First-principles data

DFT (r2SCAN) predicts that Y2CrMoCSi2 (Cm) has a cell length a of 10.80 angstrom, a b of 3.769 angstrom, a unit-cell edge length c of 7.062 angstrom, a calculated density of 5.590 g/cc, a mean nearest-neighbour distance of 2.264 angstrom and a β (conventional cell) of 125.5 degrees.
DFT (r2SCAN) gives CuHf2Sb3 (P-4m2, tetragonal) a cell length a of 3.904 angstrom, a unit-cell edge length c of 8.547 angstrom, a calculated density of 10.02 g/cc and a mean nearest-neighbour distance of 2.870 angstrom. Measurements on it find a = 3.922, c = 8.595 Å (diffraction).
rVV10 gives C4H12CuN2O6 (C2/c, monoclinic) a cell length a of 13.92 angstrom, a b of 5.512 angstrom, a unit-cell edge length c of 11.46 angstrom, a calculated density of 2.014 g/cc, a mean nearest-neighbour distance of 1.139 angstrom and a β (conventional cell) of 111.6 degrees.
DFT (r2SCAN) gives ordered LaCuAs0.75P0.25 (Imm2, orthorhombic) (under an applied pressure of 1.5 GPa) a cell length a of 4.099 angstrom, a b of 17.10 angstrom, a unit-cell edge length c of 7.109 angstrom, a calculated density of 7.101 g/cc, a mean nearest-neighbour distance of 2.613 angstrom and a d_min(P–first shell) of 2.298 angstrom.
rev-vdW-DF2 predicts that RuCu2O5 (I4mm, tetragonal) (-2.4% equibiaxial strain in (001)) has a cell length a of 5.294 angstrom, a calculated density of 3.897 g/cc, a mean nearest-neighbour distance of 1.841 angstrom, a d_min(Cu–first shell) of 1.896 angstrom, a longest Cu–neighbour distance in the first coordination sphere of 1.897 angstrom and a strain perpendicular to the (001) plane of 3.329 %.
hybrid DFT (HSE06) gives MgBe3Po4 (P-43m, cubic) a cell length a of 6.055 angstrom, a calculated density of 6.637 g/cc and a mean nearest-neighbour distance of 2.599 angstrom.
DFT (r2SCAN) gives ordered Si0.5Sn0.5 (P4122, tetragonal) a cell length a of 6.015 angstrom, a unit-cell edge length c of 5.960 angstrom, a calculated density of 4.522 g/cc, a mean nearest-neighbour distance of 2.522 angstrom, a d_min(Sn–first shell) of 2.610 angstrom and a longest Sn–neighbour distance in the first coordination sphere of 2.752 angstrom.
DFT (PBEsol) predicts that BaFePtP2 (F222, orthorhombic) (uniaxially strained by -4.5% along [110]) has a cell length a of 5.439 angstrom, a b of 5.312 angstrom, a unit-cell edge length c of 12.71 angstrom, a calculated density of 8.142 g/cc, a mean nearest-neighbour distance of 2.493 angstrom and a d_min(Ba–first shell) of 3.253 angstrom.
DFT (r2SCAN) gives Pb3Ag2Zn2P4 (P-3m1, trigonal) a cell length a of 4.230 angstrom, a unit-cell edge length c of 15.48 angstrom, a calculated density of 7.558 g/cc and a mean nearest-neighbour distance of 2.646 angstrom.
DFT (r2SCAN) predicts that Al2B3P4As (R3m, rhombohedral) (-2% equibiaxial strain in (0001)) has a cell length a of 3.422 angstrom, a unit-cell edge length c of 44.16 angstrom, a calculated density of 3.172 g/cc, a mean nearest-neighbour distance of 2.077 angstrom, a d_min(Al–first shell) of 2.231 angstrom and a longest Al–neighbour distance in the first coordination sphere of 2.375 angstrom.
DFT (r2SCAN) gives MnCo3Pt2Ni2 (P-4m2, tetragonal) (under an applied pressure of 12 GPa) a cell length a of 3.615 angstrom, a unit-cell edge length c of 7.192 angstrom, a calculated density of 13.06 g/cc, a mean nearest-neighbour distance of 2.516 angstrom, a d_min(Co–first shell) of 2.493 angstrom and a longest Co–neighbour distance in the first coordination sphere of 2.607 angstrom.
DFT (r2SCAN) gives Ag3PSe4 (Pmn21, orthorhombic) (-3% equibiaxial strain in (001)) a cell length a of 7.714 angstrom, a b of 7.116 angstrom, a unit-cell edge length c of 6.893 angstrom, a calculated density of 5.884 g/cc, a mean nearest-neighbour distance of 2.358 angstrom and a d_min(Se–first shell) of 2.220 angstrom.
DFT (r2SCAN) gives WNb2Ge2Si4 (C2/m, monoclinic) a cell length a of 12.82 angstrom, a b of 3.290 angstrom, a unit-cell edge length c of 8.147 angstrom, a calculated density of 7.844 g/cc, a mean nearest-neighbour distance of 2.654 angstrom and a β (conventional cell) of 129.4 degrees.
hybrid DFT (HSE06) gives PbMoF6 (P312) (+3% uniaxial strain along [0001]) a cell length a of 5.409 angstrom, a unit-cell edge length c of 5.553 angstrom, a calculated density of 4.923 g/cc, a mean nearest-neighbour distance of 2.026 angstrom, a d_min(F–first shell) of 1.960 angstrom and a longest F–neighbour distance in the first coordination sphere of 1.960 angstrom.
DFT (r2SCAN) predicts that NiAgPd2In2 (P3m1, trigonal) (+1% equibiaxial strain in (11-20)) has a cell length a of 4.515 angstrom, a unit-cell edge length c of 5.623 angstrom, a calculated density of 10.29 g/cc, a mean nearest-neighbour distance of 2.693 angstrom, a d_min(Ag–first shell) of 2.756 angstrom and a longest Ag–neighbour distance in the first coordination sphere of 3.190 angstrom.
DFT (r2SCAN) gives NbMo15 (Pm-3m, cubic) a cell length a of 6.316 angstrom, a calculated density of 10.10 g/cc and a mean nearest-neighbour distance of 2.728 angstrom.
DFT (PBEsol) gives Pr2Fe2O3Se2 (I4/mmm, tetragonal) a cell length a of 3.938 angstrom, a unit-cell edge length c of 17.91 angstrom, a calculated density of 7.170 g/cc, a mean nearest-neighbour distance of 2.267 angstrom, a d_min(Pr–first shell) of 2.305 angstrom and a longest Pr–neighbour distance in the first coordination sphere of 2.305 angstrom. In the lab, it shows a = 4.047 Å (powder X-ray diffraction).
r²SCAN+D3(BJ) predicts that CuC2N3 (Cmcm, orthorhombic) has a cell length a of 3.371 angstrom, a b of 5.793 angstrom, a unit-cell edge length c of 15.58 angstrom, a calculated density of 2.829 g/cc, a mean nearest-neighbour distance of 1.293 angstrom and a d_min(Cu–first shell) of 1.797 angstrom. Measurements on it find a = 3.563, b = 6.111, c = 15.259 Å (293 K, powder X-ray diffraction, on the paper's own axes).
DFT (r2SCAN) predicts that Ru8Ge (I4/mmm, tetragonal) has a cell length a of 8.069 angstrom, a unit-cell edge length c of 3.804 angstrom, a calculated density of 11.82 g/cc and a mean nearest-neighbour distance of 2.600 angstrom.
hybrid DFT (HSE06) predicts that Hg3Zn5S7Se (P3m1) has a cell length a of 3.978 angstrom, a unit-cell edge length c of 26.32 angstrom, a calculated density of 5.673 g/cc and a mean nearest-neighbour distance of 2.407 angstrom.
HSE06+D3 gives C4H20B4Cl2N2O6 (P-1) (+0.8% uniaxial strain along [010]) a cell length a of 5.243 angstrom, a b of 8.628 angstrom, a unit-cell edge length c of 9.163 angstrom, a calculated density of 1.411 g/cc, a mean nearest-neighbour distance of 1.152 angstrom and a d_min(H–first shell) of 0.982 angstrom.
hybrid DFT (HSE06) predicts that Na2H4InO4Cl (P4/nmm, tetragonal) has a cell length a of 7.874 angstrom, a unit-cell edge length c of 5.204 angstrom, a calculated density of 2.721 g/cc and a mean nearest-neighbour distance of 1.410 angstrom.
DFT (r2SCAN) gives In4Al3P4Sb3 (R3m) a cell length a of 4.250 angstrom, a unit-cell edge length c of 73.02 angstrom, a calculated density of 4.490 g/cc and a mean nearest-neighbour distance of 2.524 angstrom.
DFT (r2SCAN) gives IrCo6 (R-3m, rhombohedral) a cell length a of 2.563 angstrom, a unit-cell edge length c of 42.88 angstrom, a calculated density of 11.15 g/cc and a mean nearest-neighbour distance of 2.490 angstrom.
r²SCAN+D3(BJ) predicts that C4H5F2NO2 (P21/c, monoclinic) has a cell length a of 9.099 angstrom, a b of 5.169 angstrom, a unit-cell edge length c of 10.60 angstrom, a calculated density of 1.834 g/cc, a mean nearest-neighbour distance of 1.177 angstrom and a β (conventional cell) of 95.37 degrees. Experimentally, it has a = 9.27, b = 5.338, c = 10.816 Å (single crystal, 293 K, single-crystal X-ray diffraction, on the paper's own axes).
DFT (r2SCAN) predicts that Sr3SiO (Pnma) (-1.2% biaxial strain in the (001) plane) has a cell length a of 7.067 angstrom, a b of 9.987 angstrom, a unit-cell edge length c of 7.186 angstrom, a calculated density of 4.020 g/cc, a mean nearest-neighbour distance of 2.668 angstrom and a d_min(Si–first shell) of 3.178 angstrom. Experimentally, Sr3SiO (Pnma) has a = 7.12, b = 10.07, c = 7.12 Å (powder X-ray diffraction, on the paper's own axes).
DFT (r2SCAN) gives NbPt2 (Immm, orthorhombic) a cell length a of 2.807 angstrom, a b of 3.971 angstrom, a unit-cell edge length c of 8.518 angstrom, a calculated density of 16.90 g/cc and a mean nearest-neighbour distance of 2.802 angstrom. In the lab, NbPt2 (Immm) shows a = 2.801, b = 3.951, c = 8.459 Å (diffraction, on the paper's own axes).
DFT (r2SCAN) predicts that LaY2Co2B2O3 (I4/mmm, tetragonal) has a cell length a of 3.524 angstrom, a unit-cell edge length c of 20.29 angstrom, a calculated density of 6.645 g/cc, a mean nearest-neighbour distance of 2.069 angstrom, a d_min(Y–first shell) of 2.532 angstrom and a longest Y–neighbour distance in the first coordination sphere of 2.844 angstrom.
DFT (r2SCAN) gives Ta2Ni3 (P4/nmm, tetragonal) (-1% equibiaxial strain in (001)) a cell length a of 3.114 angstrom, a unit-cell edge length c of 13.74 angstrom, a calculated density of 13.41 g/cc, a mean nearest-neighbour distance of 2.566 angstrom, a d_min(Ni–first shell) of 2.563 angstrom and a longest Ni–neighbour distance in the first coordination sphere of 2.648 angstrom.
DFT (r2SCAN) predicts that TaIrCuAl5 (P3m1) has a cell length a of 4.175 angstrom, a unit-cell edge length c of 8.211 angstrom, a calculated density of 7.658 g/cc and a mean nearest-neighbour distance of 2.527 angstrom.
DFT (PBEsol) gives ZnAlAsSe (R3m, rhombohedral) a cell length a of 4.000 angstrom, a unit-cell edge length c of 19.55 angstrom, a calculated density of 4.528 g/cc and a mean nearest-neighbour distance of 2.427 angstrom.
DFT (r2SCAN) gives Si3Ge5O16 (P1) a cell length a of 7.285 angstrom, a b of 7.343 angstrom, a unit-cell edge length c of 7.409 angstrom, a calculated density of 3.869 g/cc, a mean nearest-neighbour distance of 1.662 angstrom and a d_min(Si–first shell) of 1.607 angstrom.